Calculations on LaSc3S4 in Pm-3m with WC yield a computed energy gap of 0.00 eV.
Calculations on RhCuAl in P-3m1 with rVV10 yield a computed energy gap of 0.00 eV.
Calculations on Li10N3Br in P-6m2, hexagonal (+1% (0001) biaxial strain) with HSE06 yield a computed energy gap of 2.50 eV.
With HSE06, we obtain for GeGa2O4 in Ama2, orthorhombic (-2% (010) biaxial strain) a computed energy gap of 4.69 eV.
With HSE06, we obtain for Ru3CuAl2 in P3m1 a computed energy gap of 0.00 eV.
With LDA, we obtain for Lu3Ag2Al in P-3m1 (on the lattice of Y3Ag2Al) a computed energy gap of 0.00 eV.
Calculations on antifluorite lithia (-3% (110) biaxial strain) with HSE06 yield a computed energy gap of 6.65 eV. As measured, unstrained Li2O (Fm-3m) has a band gap of 8.0 eV.
Calculations on HfTiZn in P4/nmm, tetragonal with HSE06 (remark: doubtful: it relaxed to a cell whose proportions differ from the given one's by over 8%) yield a computed energy gap of 0.00 eV.
With evGW@r²SCAN, we obtain for Li3AuSe2 in R-3c, rhombohedral a computed energy gap of 3.79 eV.
With r2SCAN, we obtain for LaRuGe3 in I4mm, tetragonal a computed energy gap of 0.00 eV.
With LDA, we obtain for CdZn2S2Se in I-4m2, tetragonal a computed energy gap of 1.46 eV.
With HSE06, we obtain for InGa4As2Sb3 in Imm2, orthorhombic (+1% (001) biaxial strain) a computed energy gap of 0.39 eV.
Calculations on SrPbSO6 in P312, trigonal (constrained to the CaPbSO6 lattice) with HISS+SOC yield a computed energy gap of 4.53 eV.
With HSE06, we obtain for Na2LiInBr2Cl4 in P1, triclinic a computed energy gap of 4.64 eV.
Calculations on Rb3K3Hg3Te2Se in Imm2 (at 3 GPa) with PBEsol+D3 yield a computed energy gap of 1.86 eV.
Calculations on Mg2ZnO3 in Immm, orthorhombic with M06-HF yield a computed energy gap of 10.65 eV.
With HSE06, we obtain for TaRe in Pm-3m, cubic a computed energy gap of 0.00 eV.
Calculations on W2VMoC4 in R3m with HSE06 yield a computed energy gap of 0.00 eV.
With MS-PBEl, we obtain for delafossite CuAlO2 in R-3m (+2% uniaxial strain along [0001], other dimensions held) a computed energy gap of 1.71 eV.
Calculations on silver tetrathiophosphate in Pmn2_1, orthorhombic ((001) plane strained biaxially by +1.5%, remaining dimensions unchanged) with r2SCAN yield a computed energy gap of 1.42 eV. Experimentally, unstrained Ag3PS4 (Pmn21) has an optical gap of 2.43 eV (at room temperature, by diffuse reflectance).
With HSE06, we obtain for MgZn4S5 in I-4m2, tetragonal a computed energy gap of 3.53 eV.
Calculations on scheelite-type lutetium vanadate in I4_1/a, tetragonal ((110) plane strained biaxially by +1%, remaining dimensions unchanged) with r²SCAN+D3(BJ)-ATM yield a computed energy gap of 2.91 eV. In experiments on unstrained LuVO4 (I41/amd), the band gap is 3.76 eV (optical absorption).
Calculations on Ba2CN2BrCl in Cm, monoclinic with DD-RSH-CAM yield a computed energy gap of 6.59 eV.
With PBEsol, we obtain for SrCaS2 in P4/mmm, tetragonal a computed energy gap of 2.22 eV.